{"compound": "VSiC2", "space_group": "P3m1", "method": "DFT-PBE", "length of lattice vector a [Å]": 3.122, "c-axis lattice parameter [Å]": 5.276}
{"compound": "CsCaH3", "space_group": "R-3m", "system": "sodium dopant on a calcium site, -1% biaxial strain in the (111) plane (indexed on the ordered cell), 1 in 7", "method": "DFT (LDA)", "length of lattice vector a [Å]": 6.256, "c-axis lattice parameter [Å]": 7.769, "average nearest-neighbor distance at the 6-coordinate dopant site [Å]": 2.266, "per-atom volume change ΔV/V0 [%]": -0.140}
{"compound": "CaNi2As2", "space_group": "I4/mmm", "system": "silicon dopant on an arsenic site, 1 out of 10", "method": "DFT-PBE", "length of lattice vector a [Å]": 4.093, "c-axis lattice parameter [Å]": 9.948, "average nearest-neighbor distance at the 5-coordinate dopant site [Å]": 2.315, "per-atom volume change ΔV/V0 [%]": -0.914}
{"compound": "ilmenite-type LiAsO3", "measured": "a = 4.808, c = 14.21 Å (diffraction)", "method": "DFT-PBEsol", "length of lattice vector a [Å]": 4.846, "c-axis lattice parameter [Å]": 14.22}